Task: estimate the rev-vdW-DF2 result for an isolated sheet of ordered In0.5Ga0.5Se (P3m1) (thickness of 2 layers) (remark: doubtful).
Answer: ionization potential 5.93 eV

Q: What does HSE06@PBE give for the (010) face of Al6As3SbP2 (Cm) (18.1 Å thick)?
A: The ionization potential is 5.49 eV.

Task: estimate the HSE06@PBE result for the (11-20) surface of CdZn3O4 (P3m1) (6.6 Å film).
Answer: ionization potential 7.33 eV

Q: What does PBE give for the (11-20) face of magnesium germanium nitride (MgGeN2) (P3m1) (8.1 Å thick)?
A: The ionization potential is 4.93 eV.

Q: What does r2SCAN give for the (0001) face of β-germanium nitride (P63/m) (6.2 Å thick)?
A: The ionization potential is 6.44 eV.

Task: estimate the rev-vdW-DF2 result for an isolated sheet of boron nitride (BN) (Fmm2) (thickness of 5 layers).
Answer: ionization potential 6.04 eV

Task: estimate the PBEsol result for the (11-20) face of ordered Sn0.25Si0.75 (P3m1) (8.0 Å film with H-terminated surfaces).
Answer: ionization potential 4.75 eV

Task: estimate the PBEsol result for the (11-20) surface of MgCdZn2S4 (P3m1) (5.9 Å film).
Answer: ionization potential 6.22 eV

Task: estimate the HSE06@PBE result for the (0001) surface of β-Si3N4 (P63/m) (4.4 Å film).
Answer: ionization potential 6.75 eV

Task: estimate the PBEsol result for the (100) face of ordered Hf0.5Ti0.5O2 (C2/m) (10.0 Å thick).
Answer: ionization potential 6.06 eV

Q: What does PBEsol give for the (110) face of zinc-blende ZnS (9.5 Å thick)?
A: The ionization potential is 6.02 eV.
In the lab, it shows an ionisation energy of 7.5 eV ((110) face, photoemission).

Q: What does r2SCAN give for the (010) face of ordered In0.8Al0.2As (Cm) (4.3 Å thick)?
A: The ionization potential is 5.45 eV.

Task: estimate the PBE result for the (100) face of Sr2TiSnO6 (I4/m) (11.3 Å thick).
Answer: ionization potential 6.19 eV

Q: What does PBEsol give for the (110) face of cubic boron phosphide (6.4 Å thick)?
A: The ionization potential is 5.77 eV.

Task: estimate the PBE result for the (100) face of ordered SrHf0.5Ti0.5O3 (I4/m) (5.7 Å thick).
Answer: ionization potential 5.32 eV

Q: What does LDA give for the (11-20) surface of InGaNAs (P3m1) (7.1 Å film)?
A: The ionization potential is 4.77 eV.

Q: What does PBE give for the (10-10) surface of Zn3Si2GeN6 (P31m) (4.7 Å film)?
A: The ionization potential is 5.62 eV.

Q: What does PBE give for the (11-20) surface of CdHgZn2S4 (P3m1) (3.9 Å film)?
A: The ionization potential is 6.10 eV.

Task: estimate the revPBE+D3(BJ) result for the (010) surface of LiAsSe2 (Cc) (13.5 Å film).
Answer: ionization potential 5.07 eV

Task: estimate the PBE result for the (11-20) surface of MgZrSb2 (R-3m) (4.0 Å film).
Answer: ionization potential 4.94 eV

Q: What does PBE+D3(BJ) give for an isolated sheet of ordered BiSbSe0.5Te2.5 (Pm) (thickness of 3 layers) (remark: doubtful)?
A: The ionization potential is 4.89 eV.

Task: estimate the PBEsol result for the (111) face of antifluorite potassium sulfide (4.2 Å thick).
Answer: ionization potential 3.18 eV

Q: What does PBE give for the (11-20) face of Ga3PAs2 (P3m1) (3.9 Å thick)?
A: The ionization potential is 5.19 eV.

Q: What does LDA give for a sheet of 1T-HfS2 (P-3m1) (2 layers)?
A: The ionization potential is 6.47 eV.